{"compound": "SrCuGa", "space_group": "Pnma, no. 62", "method": "r²SCAN", "calculated bandgap [eV]": 0.00}
{"compound": "LaScS3", "space_group": "Pnma", "method": "HSE", "calculated bandgap [eV]": 2.79}
{"compound": "Ca4Bi9CdSbO30", "space_group": "P3", "method": "r²SCAN+rVV10", "calculated bandgap [eV]": 1.42}
{"compound": "pyrite-type OsS₂", "method": "TASK", "calculated bandgap [eV]": 0.22, "lab value": "optical gap = 2.0 eV (300 K, direct)"}
{"compound": "V2W4O17", "space_group": "C2/m", "method": "r²SCAN", "calculated bandgap [eV]": 2.34}
{"compound": "ordered Mg₀.₅Zn₀.₅GaAlTeSe₃", "space_group": "P3m1, no. 156", "method": "r²SCAN+rVV10", "calculated bandgap [eV]": 0.00}
{"compound": "Al₃SbAs₂", "space_group": "Imm2, no. 44", "method": "HSE", "calculated bandgap [eV]": 1.62}
{"compound": "BeSiN₂", "space_group": "P2₁2₁2₁, no. 19", "method": "HSE", "calculated bandgap [eV]": 6.95}
{"compound": "Li₃CdSbO₅", "space_group": "P1̄, no. 2", "method": "DD-r²SCANH with spin-orbit coupling", "calculated bandgap [eV]": 4.99}
{"compound": "LiScU₂O₄Cl₈", "space_group": "C2/m, no. 12", "method": "HSE", "calculated bandgap [eV]": 3.47}
{"compound": "Rb₂Ba₄Ti₂O₉", "space_group": "I4/m, no. 87", "method": "HSE", "calculated bandgap [eV]": 4.76}
{"compound": "MnHfO₃", "space_group": "R3̄, no. 148", "method": "HSE", "calculated bandgap [eV]": 4.76}
{"compound": "Ti2Bi2N", "space_group": "P-3m1", "method": "r²SCAN", "calculated bandgap [eV]": 0.00}
{"compound": "Mg₂GaSbO₆", "space_group": "R3, no. 146", "method": "HSE", "calculated bandgap [eV]": 5.11}
{"compound": "K6FeSb5S12", "space_group": "C2", "method": "HSE", "calculated bandgap [eV]": 1.95}
{"compound": "GaAlGe2Se2", "space_group": "R3m", "method": "HSE", "calculated bandgap [eV]": 1.29}
{"compound": "Cu₃Si", "space_group": "Pmmn, no. 59", "method": "r²SCAN", "calculated bandgap [eV]": 0.00}
{"compound": "ZnCN₂", "space_group": "I4̄m2, no. 119", "method": "HSE", "calculated bandgap [eV]": 4.27, "lab value": "ZnCN2 (I-42d): band gap = 4.32 eV (indirect gap)"}
{"compound": "Na14Cd3Sb4O20", "space_group": "P1", "method": "r²SCAN", "calculated bandgap [eV]": 2.52}
{"compound": "AlSi29C29N", "space_group": "P31m", "method": "HSE", "calculated bandgap [eV]": 2.61}
{"compound": "Sr₃As₄Te₃", "space_group": "P2/c, no. 13", "method": "r²SCAN+rVV10", "calculated bandgap [eV]": 0.55}
{"compound": "NaHoGe₂Te₄", "space_group": "R3̄m, no. 166", "method": "r²SCAN+rVV10", "remark": "4f levels left out", "calculated bandgap [eV]": 1.03}
{"compound": "Ge₂NbOF₇", "space_group": "Pc, no. 7", "method": "QSGW", "calculated bandgap [eV]": 7.35}
{"compound": "Ca₁₅OsO₁₆", "space_group": "P4/mmm, no. 123", "method": "HSE", "calculated bandgap [eV]": 3.23}